Calculated properties

According to HSE06, HfScInAl (No. 139) (remark: without LO-TO splitting) has a maximum zone-center phonon frequency (no LO-TO splitting) of 302 cm^-1.
According to LDA, F (No. 64) (at a pressure of 3 GPa) (remark: without LO-TO splitting) has a maximum zone-center phonon frequency (no LO-TO splitting) of 948 cm^-1.
At the GGA-PBEsol level, SrHfAu2 (P4/mmm) shows a lowest q = 0 optical phonon frequency ν_opt (minus sign if imaginary) of 67.65 cm^-1.
According to SCAN+rVV10, ordered In₀.₅Ga₀.₅S (No. 140) has a D(E) averaged from about 0.2 eV below to about 0.2 eV above E_F of 0.053 states/eV per atom.
At the GAM level, ordered Sc₀.₅Al₀.₅N (No. 166) (at a pressure of 5 GPa) shows an average volume per atom of 9.8 Å3/atom.
At the r²SCAN level, Ti₂CSi (No. 194) shows an a-axis length of 3.047 Å, a lattice parameter c of 12.79 Å, a mass per unit volume of 4.386 g cm⁻³ and a mean distance to the closest neighbouring atom of 2.257 Å. In the lab, it shows a = 3.047, c = 12.804 Å (powder XRD).
According to r2SCAN+rVV10, SrO (No. 129) has an average volume per atom of 16.1 Å3/atom. Measurements on SrO (Fm-3m) find a volume of 17.19 Å³/atom (298 K, diffraction).
At the PBEsol+DMFT level, WCo4Al3 (I4/mmm) (on the lattice of WRu4Al3) shows a largest long-lived d-shell local moment in the paramagnetic state of 0.523 μB, a largest instantaneous d-shell magnetic moment of 1.475 μB and a m*/m_band of 2.014.
At the r²SCAN level, K₂CaIBr₃ (No. 8) (remark: without LO-TO splitting) shows a maximum zone-center phonon frequency (no LO-TO splitting) of 200 cm^-1.
According to GGA-PBEsol, YScAu (I4mm) has a formation enthalpy of -0.52 eV per atom.
At the GGA-PBEsol level, ordered In₀.₂₅Ga₀.₂₅Al₀.₅Sb₀.₇₅As₀.₂₅ (No. 8) shows an average volume per atom of 22.9 Å3/atom.
According to GFN1-xTB (tight binding), In3AlNP3 (Cm) (+3.6% shear strain between [001] and [010]) has a lowest q = 0 optical phonon frequency ν_opt (minus sign if imaginary) of 42.17 cm^-1.
According to r2SCAN+D3(BJ), As₂O₃ (No. 159) (at a pressure of 7.5 GPa) has an average high-frequency dielectric constant of 4.999, an isotropically averaged refractive index n(λ → ∞) of 2.236 and a birefringence (n_e − n_o) of 0.216. In experiments on As2O3 (claudetite, P21/c) at ambient pressure, the size of the birefringence is 0.14 (greatest minus least index). In experiments on As2O3 (isotropic, octahedral form, Fd-3m) at ambient pressure, the refractive index is 1.755 (at 589 nm, made by sublimation).
At the GGA-PBEsol level, HfNb2Mo3 (P4/mmm) (remark: without LO-TO splitting) shows a maximum zone-center phonon frequency (no LO-TO splitting) of 244 cm^-1.
At the LDA level, Sn₂As₂Te₅ (No. 164) (under biaxial strain of +1% in the (0001) plane) shows an average volume per atom of 28.8 Å3/atom.
According to LAK, LaIrZn (No. 187) (remark: doubtful: it includes the strain energy of another functional's geometry) has a formation enthalpy of -0.66 eV per atom.